First-principles data

LDA predicts that Sn2SrCaTi4O12 (space group I4/mmm) has a lowest optical phonon at the zone centre (negative if imaginary) of -159.9 cm⁻¹.
PET-OMat-S+D3(BJ) (machine-learned potential) predicts that alpha-Zn3P2 (space group P4_2/nmc) (+2% (001) biaxial strain) has a volume of 18 Å³/atom. In experiments on unstrained Zn3P2 (P42/nmc), the volume is 18.59 Å³/atom (diffraction).
PBEsol gives cubic SrRuO3 (remark: not the ground state) a density of states within about 0.2 eV of the Fermi level of 0.569 states/eV per atom, a spin polarisation near the Fermi level of 7.47 % and a largest spin moment on one atom of 1.038 μB. Experimentally, SrRuO3 (Pnma) has an ordered moment of 1.4 μB (for Ru, neutron powder diffraction).
PET-OMAD-S+D3(BJ) (machine-learned potential) gives Ruddlesden–Popper Li2SrTa2O7 (space group I4/mmm) (+1.5% [001] uniaxial strain) an energy relative to the unstrained cell of 0.615 meV/atom and a uniaxial stress, positive in tension of 1.149 GPa.